First-principles data

Task: estimate the r2SCAN+rVV10 result for ordered CdTe0.5Se0.25S0.25 (space group I-4).
Answer: B0 50 GPa

Task: estimate the r²SCAN result for Sc3MgCu4 (space group R-3m).
Answer: B0 90 GPa

Q: What does r²SCAN give for MnCoSi4 (space group I4/m)?
A: The B0 is 138 GPa.

Task: estimate the LDA result for Ta4N5 (space group I4/m).
Answer: B0 330 GPa

Q: What does r2SCAN+rVV10 give for MgCdBe2Se4 (space group I-42m)?
A: The B0 is 64 GPa.

Q: What does r²SCAN give for Ca6RuO8 (space group Fm-3m)?
A: The B0 is 113 GPa.

Task: estimate the r2SCAN+rVV10 result for Ti2NbBi (space group P42/mmc).
Answer: B0 131 GPa

Q: What does GGA-PBEsol give for Y6In2O (space group Fm-3m)?
A: The B0 is 67 GPa.

In the lab, BaFeO3 (Pm-3m) shows a bulk modulus of 120 GPa (powder X-ray diffraction in a diamond-anvil cell to 50 GPa).
Task: estimate the r²SCAN result for cubic perovskite BaFeO3.
Answer: B0 162 GPa

Q: What does r²SCAN give for YSc2S4 (space group Cmcm)?
A: The B0 is 89 GPa.

Q: What does r²SCAN give for Rb2Ag3In (space group Pmma)?
A: The B0 is 26 GPa.

Q: What does r²SCAN give for Ta2Mo2C3 (space group C2/m)?
A: The B0 is 248 GPa.